When Hg substituting for Zn in Cu4Zn4Al (I4/mmm) (1 in 12) is calculated with PBEsol, the substitution energy is 0.74 eV.

When the (11-20) surface of BaPdNiGa (R3m) (8.6 Å film) is calculated with HSE06, the density of states within about 0.2 eV of the Fermi level is 0.448 states/eV per atom.

When the Pb4SnSe2Te3 (0 1 0) surface (No. 44) (slab thickness = 12.6 Å) is calculated with HSE06 (remark: doubtful: the k-points may have missed a band edge, or a crossing of bands), the theoretical band gap is 1.40 eV.

We ran HSE06 on P substituting for N in In3Ga3N2As4 (Cm) (1 in 6) and found that its theoretical gap between filled and empty levels is 0.017 eV.

When VB (No. 11) is calculated with PBEsol (remark: doubtful: it relaxed to a cell whose proportions differ from the given one's by over 8%), the volume is 8.9 Å³ per atom. When VB (Cmcm) is measured, the volume is 9.16 Å³/atom (295 K, diffraction).

We ran PBEsol on Ti4Fe5Ga (No. 123) and found that its elastic constant C33 is 404.3 GPa, its elastic constant C44 is 83.66 GPa, its Poisson's ratio (Hill average) is 0.282, its longitudinal speed of sound in a polycrystal is 6.938 km/s, its transverse speed of sound in a polycrystal is 3.822 km/s and its elastic Debye temperature is 550.6 K.

We ran SOGGA on TlMnSbI6 (P312) and found that its largest spin moment on one atom is 4.345 μB.

When RuPt5Pd4 (P4/mmm) is calculated with HSE06, the theoretical band gap is 0.00 eV.

We ran LDA on Re substituting for Cu (Re_Cu) in TiCu2Al (No. 225) (x_Re = 25%) and found that its density of states within about 0.4 eV of the Fermi level is 0.555 states/eV per atom.

We ran rev-vdW-DF2 on Sc substituting for Sr (Sc_Sr) (6-fold site) in Sr2Ta2O7 (No. 63) (x_Sc = 12.5%) and found that its theoretical widest gap near the Fermi level is 3.079 eV and its theoretical gap between filled and empty levels is 0.000 eV. Experiment gives undoped Sr2Ta2O7 (Cmcm) a band gap of 4.6 eV (powder).

We ran HSE06 on the Ti3Rh4Au (10-10) surface (No. 166) (slab thickness = 3.8 Å) and found that its density of states within about 0.2 eV of the Fermi level is 0.502 states/eV per atom.

When Rb3K3Cd6As4P2 (C2/m) is calculated with PBEsol, the energy of mixing from RbKCd2P2 and RbKCd2As2 in the P-3m1 structure is 0.798 meV/atom.

When InSeO3F (No. 2) is calculated with PBEsol, the mean electron effective mass is 0.70 electron masses.

When WSnS3Te (Imm2) is calculated with r2SCAN, the formation energy is -0.42 eV per atom.

We ran PBEsol on the Hf2TaMoSi2 (1 0 0) surface (No. 31) (slab thickness = 3.5 Å) and found that its density of states within about 0.2 eV of the Fermi level is 0.890 states/eV per atom.

We ran HISS on the TbAgTe2 (1 0 0) surface (No. 113) (slab thickness = 6.9 Å) (remark: not the ground state) and found that its theoretical band gap is 2.11 eV.

We ran TASK on the (110) surface of Ta2RuNiSn2 (I-42d) (6.4 Å film) and found that its work function is 4.12 eV.

We ran PBEsol on a neutral Al-site vacancy (V_Al) (site 2 of 3) in Ga2Al4AsSb5 (No. 25) (relative to the pure elements, supercell of 24 atoms) (remark: doubtful) and found that its formation energy is 2.10 eV.

We ran LDA on SrNbO3 (No. 167) (remark: doubtful: it includes the strain energy of another functional's geometry) and found that its formation energy is -3.37 eV per atom.

We ran MACE-MPA-0 (machine-learned potential) on the VNiGa2 (1 1 0) surface (No. 123) (slab thickness = 5.7 Å) and found that its surface energy is 1.30 J/m².

When ordered Sc2Te1.75Se1.25 (No. 6) is calculated with PET-MAD-S 1.6 (machine-learned potential), the elastic Debye temperature is 243.9 K.

When the GeS2 (0 1 0) surface (No. 43) (slab thickness = 20.7 Å) is calculated with r2SCAN, the electron affinity is 4.46 eV.

When a neutral Mg-site vacancy (V_Mg) (site 1 of 2) in ordered Mg0.5Zn0.5O (No. 26) (relative to the pure elements, supercell of 32 atoms) is calculated with MS0 (remark: doubtful: it includes the strain energy of another functional's geometry), the formation energy is 8.12 eV.

When the ordered YSc1.5Ga0.5N3 (1 0 0) surface (No. 12) (slab thickness = 20.6 Å) is calculated with HSE06, the mean distance to the nearest neighbour is 2.188 Å, the distance between the film's outermost nuclei is 18.32 Å and the shortest distance between two atoms is 2.054 Å.